{"compound": "ordered Mo0.5W0.5N", "space_group": "P4/mmm, No. 123", "method": "DFT-PBE", "density of states within about 0.2 eV of the Fermi level [states/eV per atom]": 0.764, "mean Fermi velocity [10⁵ m/s]": 5.225}
{"compound": "Ce2YO3", "space_group": "P-3m1, No. 164", "method": "SevenNet-0 (machine-learned potential)", "remark": "without LO-TO splitting", "highest zone-center phonon [cm-1]": 372}
{"compound": "Ta2TiNbV2C4", "space_group": "Pm, No. 6", "method": "MACE-MPA-0 (machine-learned potential)", "volume [Å³/atom]": 11.9}
{"compound": "LaLuO3", "space_group": "C2/m, No. 12", "system": "+1% uniaxial strain along [100]", "method": "DFT (r2SCAN)", "electron effective mass [m_e]": 1.24}
{"compound": "orthorhombic BaI2", "space_group": "Pnma, No. 62", "system": "+2.25% uniaxial strain along [100]", "method": "PBE0", "theoretical smallest direct gap [eV]": 5.114}
{"compound": "RbNaO", "space_group": "P4/nmm", "method": "DFT (LDA)", "volume [Å³/atom]": 20.7}
{"compound": "Pb3ZrNb2O9", "space_group": "P4/mmm, No. 123", "system": "+1% biaxial strain in the (001) plane", "method": "DFT (r2SCAN)", "density of states within about 0.4 eV of the Fermi level [states/eV per atom]": 0.299, "energy relative to the unstrained cell [meV/atom]": 2.888, "mean in-plane stress, positive in tension [GPa]": 3.596}
{"compound": "Cs2LiInI6", "space_group": "P4/mmm, No. 123", "system": "at 1 GPa", "method": "DFT-PBEsol", "lattice constant a [Å]": 5.803, "lattice constant c [Å]": 11.49, "density [g/cm³]": 4.930, "mean distance to the nearest neighbour [Å]": 3.062, "shortest distance from Li to its first shell of neighbours [Å]": 2.902, "longest distance from Li to its first shell of neighbours [Å]": 2.952}
{"compound": "Cu2BaGeO4", "space_group": "P-3m1, No. 164", "method": "MACE-MPA-0 (machine-learned potential)", "formation energy [eV/atom]": -1.13}
{"compound": "RhSbCo2O6", "space_group": "R3, No. 146", "method": "PBE+U", "largest spin moment on one atom [μB]": 2.690}
{"compound": "SrCaScIrO6", "space_group": "F-43m, No. 216", "method": "LAK", "magnetic moment [μB/atom]": 0.20}
{"compound": "Cd2AsF", "space_group": "R-3m, No. 166", "system": "at 10 GPa", "method": "DFT-PBE", "density of states within about 0.2 eV of the Fermi level [states/eV per atom]": 0.044}
{"compound": "TmCd", "space_group": "Pm-3m, No. 221", "system": "on the lattice of TmZn", "method": "DFT (LDA)", "remark": "without LO-TO splitting", "highest zone-center phonon [cm-1]": 152}
{"compound": "Li2MnCoP2", "space_group": "P-4m2, No. 115", "system": "-0.5% biaxial strain in the (001) plane", "method": "MACE-MPA-0 (machine-learned potential)", "lowest optical phonon at the zone centre (negative if imaginary) [cm⁻¹]": 177.3}
{"compound": "cubic SrZrO3", "space_group": "Pm-3m, No. 221", "system": "+2% biaxial strain in the (111) plane", "method": "WC", "volume [Å³/atom]": 14.5, "lab value": "unstrained SrZrO3 (Pnma): volume 13.79 Å³/atom (diffraction)"}
{"compound": "SbI3", "space_group": "P63", "method": "DFT-PBEsol", "lattice constant a [Å]": 7.313, "lattice constant c [Å]": 6.829, "density [g/cm³]": 5.276, "mean distance to the nearest neighbour [Å]": 2.912, "lab value": "SbI3 (hexagonal, R-3): density 4.917 g/cm³ (290 K)"}
{"compound": "VAl2F9", "space_group": "Cmcm", "method": "PBE+U", "magnetic moment [μB/atom]": 0.00}
{"compound": "Ga5InP4As2", "space_group": "Cm", "method": "DFT-PBEsol", "density [g/cm³]": 4.695, "mean distance to the nearest neighbour [Å]": 2.388, "lattice constant a [Å]": 17.21, "lattice constant b [Å]": 3.936, "lattice constant c [Å]": 7.910, "β of the conventional cell [°]": 103.3}
{"compound": "PbCaNb2O6", "space_group": "P4/mmm, No. 123", "method": "DFT-PBE", "theoretical band gap [eV]": 0.00}
{"compound": "Li2CrF6", "space_group": "P42/mnm", "method": "DFT-PBEsol", "formation energy [eV/atom]": -2.74}
{"compound": "BiInO2S", "space_group": "I4mm, No. 107", "system": "on the lattice of BiInO2Se", "method": "DFT-PBE", "theoretical band gap [eV]": 0.00}
{"compound": "Si2N2O", "space_group": "Cmc21, No. 36", "system": "+3.6% biaxial strain in the (010) plane", "method": "GW (G₀W₀@PBE)", "theoretical smallest direct gap [eV]": 6.394}
{"compound": "SrMnSO2", "space_group": "P4/mmm, No. 123", "method": "PET-OMat-S (machine-learned potential)", "remark": "not the ground state", "volume [Å³/atom]": 15.5}
{"compound": "MgPb", "space_group": "P63/mmc", "system": "on the lattice of PtPb", "method": "DFT-PBEsol", "theoretical band gap [eV]": 0.00}